Calculated properties

CAM-B3LYP predicts that ZnHgS2 (space group I-42d) has a volume per atom of 23 A^3/atom.

PET-OMat-S (machine-learned potential) gives Sc2Nb2O7 (space group C2/m) a volume per atom of 14 A^3/atom.

optPBE-vdW predicts that Mn2AlSi (space group P4/mmm) has a volume per atom of 12 A^3/atom.

GGA-PBEsol gives ceria (CeO2) (space group Fm-3m) a volume per atom of 13 A^3/atom. Experiment gives it a volume of 13.18 Å³/atom (298 K, diffraction).

r2SCAN+rVV10 predicts that Sc2PdRh (space group P4/mmm) has a volume per atom of 17 A^3/atom.

GGA-PBEsol predicts that rock-salt CdS (uniaxially strained by -0.5% along [111]) has a volume per atom of 20 A^3/atom. Experiment gives unstrained CdS (F-43m) a volume of 24.81 Å³/atom (diffraction).

LDA gives MgZr2Ga (space group P4/mmm) a volume per atom of 19 A^3/atom.

WC gives HgSnS (space group P21/m) a volume per atom of 25 A^3/atom.

GGA-PBEsol gives Pd3Si2 (space group R-3m) a volume per atom of 14 A^3/atom.

HSE06+D3(BJ) gives TaPdTe3S (space group P3m1) a volume per atom of 22 A^3/atom.

GGA-PBEsol predicts that HgZnTe2 (space group P-4m2) (under biaxial strain of +1.5% in the (001) plane) has a volume per atom of 31 A^3/atom.

HSE predicts that NbTiRuC (space group P-6m2) has a volume per atom of 13 A^3/atom.